ordered Bi2S1.5Te1.5 (Cm), Se on the S site (site 1 of 3), site fraction 1/9
functional: PBE+D3
calculated largest E_g near the Fermi energy: 0.307 eV
calculated occupied-unoccupied gap: 0.307 eV
measured: undoped Bi2S1.5Te1.5 (alloy, R-3m): band gap 0.2 eV (ARPES at 10-80 K)

BaMgC2O6 (R-3m), (11-20) surface, 7.5 Å film
functional: HSE06@PBE
ionisation energy: 7.82 eV

NbSi2, (0001) film, about 9 Å thick, with Mo for the outermost Nb
functional: LDA
density of states N(E) averaged over approximately E_F ± 0.2 eV: 0.627 states/eV per atom

MgHg2, slab cut parallel to the (001) plane, thickness t ≈ 14 Å (ordered-cell indices)
functional: r2SCAN
work function Φ: 4.04 eV